First-principles data

Task: estimate the WC result for Zr4ZnGa in I422, no. 97.
Answer: density of states within about 0.2 eV of the Fermi level 0.897 states/eV per atom

Task: estimate the PBEsol result for KLuTe2 in R-3m, no. 166.
Answer: lowest optical phonon at the zone centre (negative if imaginary) 87.08 cm⁻¹

Q: What does PET-OMat-S+D3(BJ) (machine-learned potential) give for Cu2CdGeTe4 in I-42m, no. 121 (under uniaxial strain of +0.8% in the [001] direction) (remark: without LO-TO splitting)?
A: The highest zone-center phonon frequency is 228 cm⁻¹.

Q: What does PBEsol give for TiSi3C4 in R3m, no. 160?
A: The formation energy is -0.2 eV per atom.

Task: estimate the PET-OMat-S (machine-learned potential) result for Na2ZnSnSe3S in Cm, no. 8.
Answer: volume 29 Å³ per atom

Task: estimate the HSE06 result for MnPt2 in Immm, no. 71 (remark: not the ground state; without LO-TO splitting).
Answer: highest zone-center phonon frequency 207 cm⁻¹

Task: estimate the PBEsol result for CeAgO in P4/nmm, no. 129.
Answer: bulk modulus 73 GPa

Q: What does r2SCAN give for ordered Al0.8Ga0.2N in Immm, no. 71?
A: The static dielectric constant is 22.

Q: What does HSE06 give for Ti6CuSn2 in P-62m, no. 189?
A: The volume is 17 Å³ per atom.

Task: estimate the r2SCAN result for AgScSiSe4 in I-4, no. 82.
Answer: hole mass (harmonic mean over directions) 1.745 m_e

Q: What does r2SCAN give for GaBNP in P3m1, no. 156?
A: The density is 4.302 g/cm³, the mean distance to the nearest neighbour is 1.813 Å, the lattice constant a is 3.220 Å, the lattice constant c is 10.79 Å and the mean distance from the B site to its first shell of neighbours is 1.778 Å.

Task: estimate the mBEEF result for ZrSn2CuN in P4/mmm, no. 123 (remark: doubtful).
Answer: density of states within about 0.2 eV of the Fermi level 0.433 states/eV per atom

Task: estimate the rVV10 result for NbCdI4 in C2/m, no. 12 (remark: doubtful: the cells may be in different spin or electronic states, so their differences needn't come from the stated change).
Answer: lowest optical phonon at the zone centre (negative if imaginary) 41.99 cm⁻¹

Task: estimate the MACE-MPA-0 (machine-learned potential) result for YAsO3 in R3m, no. 160.
Answer: lowest optical phonon at the zone centre (negative if imaginary) 127.5 cm⁻¹

Q: What does PBEsol give for SrCd3C4N8 in R-3m, no. 166?
A: The mean electronic relative permittivity is 4.253, the lattice thermal conductivity across the c axis at 300 K is 3.021 W/(m K), the long-wavelength refractive index (mean over directions) is 2.062 and the birefringence (extraordinary less ordinary index) is 0.652.

Task: estimate the PBEsol result for Cs2PbClI5 in I4mm.
Answer: volume 42 Å³ per atom

Task: estimate the PET-OMat-S (machine-learned potential) result for Zr3Co6Al2In in Immm, no. 71.
Answer: shear modulus (Hill average) 77.42 GPa, Young's modulus (Hill average) 197.9 GPa, highest zone-centre vibration of the computed cell 300.7 cm⁻¹, energy of mixing from ZrCo2Al and ZrCo2In in the Fm-3m structure 3.733 meV/atom, Poisson's ratio (Hill average) 0.278 and longitudinal speed of sound in a polycrystal 5.747 km/s

Q: What does HSE12s give for Ge3Si5 in R3m (+1.6% uniaxial strain along [0001])?
A: The computed smallest direct gap is 1.573 eV, the energy relative to the unstrained cell is 3.059 meV/atom and the uniaxial stress, positive in tension is 2.905 GPa.

Q: What does r2SCAN give for CaNbP in P4/nmm, no. 129 (constrained to the CaZrP lattice)?
A: The resistivity times mean free path, ρλ (along c) is 27.81 10⁻¹⁶ Ω m².

Q: What does r2SCAN+rVV10+SOC give for SnO in P63mc?
A: The volume is 19 Å³ per atom.
In experiments on SnO (P4/nmm), the volume is 17.48 Å³/atom (diffraction).

Task: estimate the HSE06 result for Li4SrSb2 in R-3m, no. 166.
Answer: density 3.699 g/cm³, mean distance to the nearest neighbour 2.854 Å, lattice constant a 4.697 Å, lattice constant c 25.30 Å and mean distance from the Sr site to its 14 nearest neighbours 3.541 Å

Task: estimate the r2SCAN result for Sn6Si5Ge in Cm, no. 8.
Answer: computed band gap 0.5 eV

Task: estimate the HISS result for BaMg2AuZn in I4mm, no. 107.
Answer: density of states within about 0.2 eV of the Fermi level 0.598 states/eV per atom

Q: What does PET-OMAD-S (machine-learned potential) give for chalcopyrite CdSiSb2 (remark: without LO-TO splitting)?
A: The highest zone-center phonon frequency is 327 cm⁻¹.

Task: estimate the LDA result for BaSrMg4As4 in C2/m, no. 12.
Answer: elastic Debye temperature 340.9 K

Task: estimate the r2SCAN result for TaPd5 in Cmmm (+2.4% biaxial strain in the (010) plane).
Answer: density of states within about 0.2 eV of the Fermi level 0.499 states/eV per atom, energy relative to the unstrained cell 12.33 meV/atom and mean in-plane stress, positive in tension 5.173 GPa

Q: What does r2SCAN give for SnGeC in P3m1, no. 156?
A: The density of states within about 0.4 eV of the Fermi level is 0.251 states/eV per atom.

Q: What does PBEsol give for Ta3Pd2 in I4/mmm, no. 139 (remark: doubtful: it relaxed to a cell whose proportions differ from the given one's by over 8%)?
A: The density of states within about 0.4 eV of the Fermi level is 0.726 states/eV per atom.

Q: What does PET-MAD-S 1.6 (machine-learned potential) give for half-Heusler titanium cobalt antimonide in F-43m, no. 216?
A: The volume is 17 Å³ per atom.

Task: estimate the r2SCAN result for Co4NbV3 in I4/mmm.
Answer: volume 12 Å³ per atom

Task: estimate the HSE06 result for CdAu2Al in P4/mmm, no. 123.
Answer: formation energy -0.3 eV per atom

Q: What does r2SCAN give for HfZr3Pd2 in P4mm?
A: The formation energy is -0.5 eV per atom.